First-principles data

H4NF (P63mc), +1% biaxial strain in the (0001) plane; DFT (LDA) (remark: without LO-TO splitting); highest phonon wavenumber at q = 0 (without LO–TO splitting) 3047 cm⁻¹; vs measured: unstrained H4NF (P63mc): highest zone-centre phonon 2876 cm⁻¹ (powder, Raman spectroscopy)
rutile tin dioxide (P4_2/mnm, tetragonal), ε_biax = +2.4% in the (110) plane, all other strains zero; rigid-ion Morse (force field) (remark: without LO-TO splitting); highest phonon wavenumber at q = 0 (without LO–TO splitting) 805 cm⁻¹; vs measured: unstrained SnO2 (rutile, P42/mnm): highest zone-centre phonon 779.2 cm⁻¹ (powder, Raman)
Cd5SeTe4 (R3m); Stillinger-Weber (force field) (remark: without LO-TO splitting); highest phonon wavenumber at q = 0 (without LO–TO splitting) 234 cm⁻¹
monoclinic InGaAlAs3 (Cm, monoclinic); PET-MAD-S 1.6 (machine-learned potential) (remark: without LO-TO splitting); highest phonon wavenumber at q = 0 (without LO–TO splitting) 348 cm⁻¹